Calculated properties

| crystal | symmetry | case | functional | result | experiment |
|---|---|---|---|---|---|
| rock-salt CaS | Fm-3m | - | B3LYP | formation energy -2.5 eV per atom | formation enthalpy -460.2 kJ/mol (rocksalt, 298 K) |
| galenobismutite (PbBi<sub>2</sub>S<sub>4</sub>) | - | - | HSEsol | elastic constant C33 81.2 GPa; elastic constant C44 41.4 GPa; elastic constant C66 25.5 GPa | - |
| B1 CsF | - | - | r²SCAN+D3 | bulk modulus 27 GPa | bulk modulus 23.89 GPa (NaCl structure, 298 K, from single-crystal elastic constants) |
| CaBi2 | Cmcm | - | revPBE+D3 | lattice constant a 4.674 Å; lattice constant b 16.604 Å; lattice constant c 4.512 Å | a = 4.697, b = 17.069, c = 4.613 Å (diffraction, on the paper's own axes) |
| NaCl-type TmTe | - | 4f electrons not frozen in the core | PBE+U | elastic constant C33 89.6 GPa; elastic constant C44 18.6 GPa; elastic constant C66 18.6 GPa | C44 18.6 GPa (single crystal, 300 K) |
| Zn2MoO4(TeO3) | P21 | - | revPBE | formation energy -1.4 eV per atom | - |
| antifluorite K<sub>2</sub>Se | - | - | vdW-DF3-opt2 | formation energy -1.1 eV per atom | formation enthalpy -372.6 kJ/mol |
| rock-salt RbF | Fm-3m | - | vdW-DF2 | longitudinal speed of sound 3.64 km/s; transverse speed of sound 2.02 km/s; Debye temperature 229 K | longitudinal speed of sound 3.42 km/s (rock salt, polycrystal), transverse speed of sound 1.82 km/s (rock salt, polycrystal), Debye temperature 222 K (rocksalt, from elastic constants, zero-temperature value from experimental elastic constants) |
| NaCl-type YbS | - | - | DFT-r2SCAN | TO phonon at Γ 226 cm⁻¹ | zone-centre TO phonon 195 cm⁻¹ (300 K) |
| IrSi<sub>3</sub> | P6<sub>3</sub>mc | - | r²SCAN+D3 | lattice constant a 4.710 Å; lattice constant c 6.325 Å | a = 4.351, c = 6.622 Å (diffraction) |
| In | I4/mmm | - | MS2 | volume 26 Å³ per atom | volume 25.49 Å³/atom (diffraction) |
| Zn<sub>3</sub>P<sub>2</sub>S<sub>8</sub> | P-4n2 | - | DFT-r2SCAN | lattice constant a 7.833 Å; lattice constant c 9.096 Å | a = 7.823, c = 9.053 Å (diffraction) |
| gillespite (BaFeSi<sub>4</sub>O<sub>10</sub>) | - | - | HSEsol | elastic constant C33 97.4 GPa; elastic constant C44 19.2 GPa; elastic constant C66 48.4 GPa | - |
| matlockite-type BaClF | P4/nmm | - | vdW-DF3-opt2 | elastic constant C33 68.6 GPa; elastic constant C44 20.9 GPa; elastic constant C66 26.2 GPa | C33 65.6 GPa (sound velocities), C44 20.4 GPa (sound velocities), C66 23.8 GPa (sound velocities) |
| Ba<sub>2</sub>GdInSe<sub>5</sub> | Cmc2<sub>1</sub> | - | PBE0 | computed band gap 2.8 eV | band gap 2.24 eV (diffuse reflectance) |
| bismutocolumbite (BiNbO<sub>4</sub>) | - | - | PBE+D3 | formation energy -2.1 eV per atom | - |